Calculated properties

Crystal  Symmetry  Case  Method  Remark  Result  experiment
trigonal MnFe<sub>2</sub>Ni  P3m1  -  MEAM (force field)  -  bulk modulus 167 GPa  -
orthorhombic CsNi<sub>2</sub>F<sub>7</sub>  Cmmm  -  r2SCAN  -  net moment 0.00 μB/atom  -
cubic TiNi<sub>3</sub>  Pm-3m  at the lattice parameters of TiPt<sub>3</sub>  EAM (force field)  -  longitudinal speed of sound in a polycrystal 3.910 km/s; transverse speed of sound in a polycrystal 1.787 km/s; elastic Debye temperature 240.6 K  -
Co3IrSi4  R3  -  GFN1-xTB (tight binding)  -  shear modulus (Hill average) 61.68 GPa; Young's modulus (Hill average) 165.1 GPa; elastic constant C11 257.6 GPa; elastic constant C12 135.8 GPa; elastic constant C13 130.0 GPa; elastic constant C33 230.8 GPa  -
In2Hf2O7  C2/m  -  LDA  -  theoretical smallest direct gap 2.528 eV  -
monoclinic Y<sub>3</sub>Sc<sub>2</sub>GaN<sub>6</sub>  Cm  at the lattice parameters of Y<sub>3</sub>Sc<sub>2</sub>InN<sub>6</sub>  PBEsol  -  theoretical smallest direct gap 0.819 eV  -
ScInAlN3  P3m1  -  GW (G0W0 from PBEsol)  -  theoretical smallest direct gap 3.520 eV  -
monoclinic FeCo<sub>2</sub>NiB<sub>2</sub>  Cm  -  PET-OMat-S (machine-learned potential)  -  lowest optical phonon at the zone centre (negative if imaginary) 124.4 cm⁻¹  -
trigonal ordered WSnSe<sub>0.5</sub>Te<sub>3.5</sub>  P3m1  -  vdW-DF2  -  density of states within about 0.4 eV of the Fermi level 0.404 states/eV per atom  -
tetragonal ordered CdS<sub>0.5</sub>Se<sub>0.5</sub>  P-4m2  biaxial ε<sub>∥</sub> = -3%, (001) plane  HSE06@PBE  -  theoretical smallest direct gap 1.571 eV  -
trigonal HfSSe  P3m1  biaxial ε<sub>∥</sub> = +1.5%, (0001) plane  PBE+D3(BJ)  -  volume 23.4 Å³/atom  -
tetragonal LuCoGa<sub>5</sub>  P4/mmm  uniaxially strained by -1% along [001]  PBE  -  mean transverse strain 0.277 %  -
α-AlH<sub>3</sub>  -  uniaxially strained by +1% along [0001]  r2SCAN  -  volume 8.3 Å³/atom  unstrained AlH3 (Pnnm): volume = 9.52 Å³/atom (293 K, diffraction)
cubic CsCdCl3  Pm-3m  -  PBEsol  -  volume 28.3 Å³/atom  volume = 28.12 Å³/atom (diffraction)
trigonal ordered Ti<sub>0.5</sub>Hf<sub>0.5</sub>S<sub>2</sub>  P3m1  -  rVV10  doubtful: it includes the strain energy of another functional's geometry  energy of formation -1.54 eV/atom  -
rhombohedral Ba<sub>4</sub>PdO<sub>6</sub>  R-3c  biaxial ε<sub>∥</sub> = +2.4%, (10-10) plane  HSE06@PBE  -  theoretical band gap 2.88 eV  -
tetragonal W<sub>2</sub>TiGeSi<sub>5</sub>  I4mm  -  RPBE  -  density of states within about 0.2 eV of the Fermi level 0.234 states/eV per atom  -
orthorhombic Al<sub>2</sub>B<sub>2</sub>N<sub>3</sub>As  Pmm2  -  r2SCAN+rVV10  -  theoretical band gap 1.26 eV  -
CuPt-ordered InGaSb2  R3m  +2.4% biaxial strain in the (0001) plane, other dimensions held  PET-OMat-S (machine-learned potential)  -  lowest optical phonon at the zone centre (negative if imaginary) 32.96 cm⁻¹  -
CaZn2N2  P-3m1  -  PET-OMAD-S (machine-learned potential)  -  energy of formation -0.51 eV/atom  -
monoclinic ordered Hf<sub>0.5</sub>Zr<sub>0.5</sub>SeTe  P2/m  at the lattice parameters of HfPtSe<sub>2</sub>Te<sub>2</sub>  rev-vdW-DF2  -  density of states within about 0.2 eV of the Fermi level 0.234 states/eV per atom  -
Hf3TiAl2C2  P-3m1  -0.75% biaxial strain in the (0001) plane  PET-OMAD-S (machine-learned potential)  -  volume 15.5 Å³/atom  -
rhombohedral PbGe<sub>3</sub>SSe<sub>3</sub>  R3m  -  SevenNet-0 (machine-learned potential)  doubtful: it relaxed to a cell whose proportions differ from the given one's by over 8%; without LO-TO splitting  top optical phonon 226 cm-1  -
cubic ordered SrZr<sub>0.5</sub>Ti<sub>0.5</sub>O<sub>3</sub>  Fm-3m  -  PBE  -  density 5.118 g/cm³; mean distance to the nearest neighbour 2.160 Å; lattice constant a 8.105 Å; mean distance from the Sr site to its 5 nearest neighbours 2.866 Å  -
hexagonal KNiZn<sub>3</sub>F<sub>9</sub>  P-6c2  -  PBE+U  -  volume 17.8 Å³/atom  -
trigonal Pb<sub>5</sub>Ge<sub>11</sub>  P3m1  +3% (0001) biaxial strain, out-of-plane dimension fixed  PBEsol  doubtful: the k-mesh, or the interpolation on it, may be too coarse  density of states within about 0.4 eV of the Fermi level 0.224 states/eV per atom  -
AuTe2Cl  Cmcm  at 0.5 GPa  PBEsol  doubtful  density of states within about 0.2 eV of the Fermi level 0.094 states/eV per atom  -
RuMn3O8  Pm  -  PBE  not the ground state; doubtful  volume 10.7 Å³/atom  -
SnHfSiO6  P2  on the lattice of SnGeSiO6  PBE  -  theoretical smallest direct gap 3.294 eV  -
cubic Zr<sub>3</sub>TaC<sub>4</sub>  Pm-3m  -  PBEsol  -  Poisson's ratio (Hill average) 0.208; longitudinal speed of sound in a polycrystal 7.779 km/s; transverse speed of sound in a polycrystal 4.725 km/s; elastic Debye temperature 674.9 K  -
rhombohedral TaNb<sub>2</sub>HfC<sub>3</sub>  R3m  -  r2SCAN+SOC  doubtful: it includes the strain energy of another functional's geometry  energy of formation -0.73 eV/atom  -
rhombohedral La<sub>2</sub>FeScO<sub>6</sub>  R-3  -  LDA+U  not the ground state  largest spin moment on one atom 4.318 μB  -